First-principles data

Ni<sub>3</sub>Cu in I4/mmm, No. 139 ([110] axis strained uniaxially by -1.5%) was studied in SevenNet-l3i5 (machine-learned potential), where its energy relative to the unstrained cell equals 1.719 meV/atom and its uniaxial stress, positive in tension equals -3.404 GPa. AuSbAsCl in P3m1 (at 2 GPa) was studied in PW91, where its volume equals 23.3 Å³/atom. hcp Cd in P63/mmc (-4.5% biaxial strain in the (0001) plane) was studied in PBEsol, where its mean in-plane stress, positive in tension equals -11.24 GPa. Within optB88-vdW, a sheet of HfZrSe4 is found to have an ionization energy of 5.84 eV. Lu<sub>2</sub>Hf<sub>2</sub>O<sub>7</sub> pyrochlore was studied in PBE (remark: doubtful: it includes the strain energy of another functional's geometry), where its formation energy equals -3.39 eV/atom. NbSb<sub>2</sub> in C2/m, No. 12 (biaxially strained by -3.6% in the (010) plane) was studied in PET-OMAD-S (machine-learned potential), where its energy relative to the unstrained cell equals 37.60 meV/atom and its mean in-plane stress, positive in tension equals -7.924 GPa. When YNi2B2C (I4/mmm) is measured, a = 3.526 Å (298 K). Within PBE, YNi<sub>2</sub>B<sub>2</sub>C in I4/mmm, No. 139 is found to have a lattice constant a of 3.536 Å, a lattice constant c of 10.44 Å, a density of 6.104 g/cm³ and a mean distance to the nearest neighbour of 1.861 Å. When SrRuO3 (Pnma) is measured, the volume is 12.08 Å³/atom (diffraction). SrRuO3 in C2/m was studied in MACE-MPA-0 (machine-learned potential), where its volume equals 13.2 Å³/atom.